Calculations on MoIr$_{5}$ (space group Cmmm) with MACE-MPA-0 (machine-learned potential) yield an enthalpy of formation of -0.19 eV/atom.
With BLYP, we obtain for SrRuPb2O6 (space group R-3) a net spin moment of 0.19 μB per atom.
Calculations on BaOsO3 (space group Pm-3m) (at 8 GPa) with BEEF-vdW (remark: without LO-TO splitting) yield a highest Γ-point phonon frequency of 588 cm^-1.
With r2SCAN+rVV10, we obtain for LiZnPO$_{4}$ (space group I-4) an atomic volume of 11.6 A^3/atom. Experiment gives LiZnPO4 (Cc) a volume of 11.97 Å³/atom (diffraction).
Calculations on GaS (space group R-3m) ([11-20]–[0001] shear strain: +1.5%) with DD-RSH-CAM yield a calculated direct gap E$_{g}$,dir of 3.101 eV. Experiment gives GaS (3-layer polytype, R-3m) a band gap of 2.55 eV (film, room-temperature photoluminescence).
With DFT-r2SCAN, we obtain for Pt$_{3}$Mg (space group Cmmm) an atomic volume of 15.3 A^3/atom. In the lab, Pt3Mg (P4/mmm) shows a volume of 14.00 Å³/atom (diffraction).
With DFT-HSE06, we obtain for CdHgZn$_{5}$S$_{7}$ (space group R3m) a calculated direct gap E$_{g}$,dir of 1.959 eV and a directionally averaged hole effective mass (harmonic mean) of 0.566 m₀.
Calculations on Pt$_{5}$Au (space group P4/mmm) with DFT-HSE06 yield a density of electronic states g(E) within roughly 0.2 eV on either side of the Fermi level of 1.059 states/eV per atom.
Calculations on LiSnGaF$_{6}$ (space group P312) with PET-MAD-S 1.6 (machine-learned potential) yield a B$_{0}$ of 63 GPa.
Calculations on delafossite CuInO2 (space group R-3m) with AFQMC yield an E$_{coh}$ of 4.333 eV/atom.
Calculations on fluorite-type PtSn$_{2}$ (biaxial ε$_{∥}$ = +2.4%, (110) plane) with optB88-vdW yield a density of electronic states g(E) within roughly 0.2 eV on either side of the Fermi level of 0.421 states/eV per atom, an average Fermi velocity of 8.280 10⁵ m/s, a strain energy per atom of 8.402 meV/atom and a mean in-plane stress (negative in compression) of 2.109 GPa.
With r2SCAN+D3(BJ)-ATM, we obtain for PdCuGa$_{2}$ (space group P4/mmm) an enthalpy of formation of -0.29 eV/atom.
Calculations on Cu$_{2}$SiS$_{2}$Te (space group Imm2) with DFT-PBEsol yield a wavenumber of the lowest-lying optical phonon at the Brillouin zone centre (negative if imaginary) of 69.60 cm^-1.
Calculations on Hf$_{2}$IrPd (space group I4/mmm) with mTASK yield a density of electronic states g(E) within roughly 0.2 eV on either side of the Fermi level of 0.665 states/eV per atom and an average Fermi velocity of 5.399 10⁵ m/s.
With PET-MAD-S 1.6+D3(BJ) (machine-learned potential), we obtain for In$_{2}$GaAl$_{2}$N$_{5}$ (space group Imm2) (remark: without LO-TO splitting) a highest Γ-point phonon frequency of 770 cm^-1.
With DFT-r2SCAN, we obtain for CGe$_{2}$Si$_{2}$ (space group Imm2) an enthalpy of formation of 0.36 eV/atom.